Simulation summary

Calculations on monoclinic B3 Be1 La1 O7 [Pc, No. 7] with r²SCAN, at 300 K with vibrations yield a vibrationally corrected r²SCAN volume at 300 K of 8.60 Å³ per atom.
Calculations on Ca4SbBr5 [Cmmm] with r²SCAN+rVV10 yield a ΔH$_f$ of -2.01 eV atom⁻¹.
With DFT-r2SCAN, we obtain for monoclinic Hg2 K1 Mo2 Nb1 Se4 Te2 [Cm, No. 8] an atomic volume of 25.1 Å³ per atom.
Calculations on spinel cadmium aluminate [Fd-3m, No. 227] with DFT-r2SCAN yield a calculated band gap of 3.42 eV.
With r²SCAN, for the best-conducting or the mean polarisation, we obtain for Sn2SbTe [R-3m] (remark: above a zero of ε1 at 0.92 eV that is too damped to count) an energy ħω_pl of the lowest plasma resonance (highest-conductivity or mean polarisation) of 15.11 eV.
Calculations on rhombohedral Nb3 O6 Ti1 [R-3, No. 148] (temperature: 300) with DFT-r2SCAN yield a lattice thermal conductivity along the most conductive direction at 300 K (BTE, r2SCAN) of 13.49 W/m-K, a κ$_L$ (avg., isotopically pure, 300 K, r2SCAN-BTE) of 12.13 W/m-K, a Γ$_{4ph}$/Γ$_{total}$ of heat-carrying phonons at 300 K (r2SCAN, BTE) of 2.6 %, a cutoff MFP giving half of the total lattice thermal conductivity at 300 K by the BTE with the r2SCAN meta-GGA of 105.0 nm, a lattice thermal conductivity along the a axis at 300 K from the Boltzmann transport equation with r2SCAN of 11.42 W/m-K and a lattice contribution to the thermal conductivity along b at 300 K (Boltzmann transport, r2SCAN meta-GGA) of 11.42 W/m-K.
With r²SCANh, we obtain for Sr3TeO6 [P21/c] a magnetization M of 0.00 μB per atom.
With Boltzmann equation in PET-OMat, on a structure that the potential relaxed and DFT didn't, we obtain for Ba3CaCe4As8 [R-3m] (temperature: 300) a mean lattice thermal conductivity κ$_L$ at 300 K (BTE, machine learning potential) of 3.48 W/m-K, a lattice thermal conductivity along the most conductive direction at 300 K from the Boltzmann transport equation with a machine-learned potential of 4.29 W/m-K, a min. principal κ$_L$ (300 K, BTE, MLIP) of 3.07 W/m-K, a lattice thermal conductivity anisotropy ratio κ$_{max}$/κ$_{min}$ at 300 K (BTE, machine-learned potential) of 1.40, a κ$_L$,avg (300 K, isotopically pure, BTE, MLIP) of 3.49 W/m-K and an avg. phonon linewidth/frequency (300 K, BTE, ML potential) of 1.08 %.
Calculations on hexagonal Ga3 Li1 P4 Sn1 [P6$_3$mc, No. 186] with r²SCAN+rVV10 yield a shear modulus μ of 33 GPa and a modulus of elasticity of 83 GPa.
Calculations on tetragonal Li2 Mg1 Sn1 Te4 [I-4, No. 82] with r²SCAN+rVV10 yield a bulk modulus B$_0$ of 27 GPa.
Calculations on a (001) slab of tetragonal Bi2 Pd2 Sr1 Ti1 [I-42d, No. 122] with DFT-r2SCAN (remark: may be polar) yield a surface formation energy of 0.85 J/m^2.
Calculations on hexagonal Hg5 Na1 Pd3 [P6/mmm, No. 191] with DFT-r2SCAN yield a bulk modulus B$_0$ of 61 GPa.
With DFT-r2SCAN, we obtain for a (0001) slab of hexagonal Li2 N4 Zr3 [P6$_3$/mmc, No. 194] a surface formation energy of 0.49 J/m^2.
Calculations on orthorhombic O12 Si3 W2 [Cccm, No. 66] with DFT-PBEsol yield an atomic volume of 12.5 Å³ per atom.
With DFT-r2SCAN, we obtain for the (011) surface of SrGe7N10 [Pc] (remark: may be polar) a surface formation energy of 1.53 J/m^2.
With r²SCAN+U, we obtain for hexagonal cuprous ferrite a magnetization M of 0.00 μB per atom. When CuFeO2 (delafossite, rhombohedral, R-3m) is measured, the saturation moment per atom is 1.25 μB (powder, in a saturating field, 8 K, pulsed-field magnetization).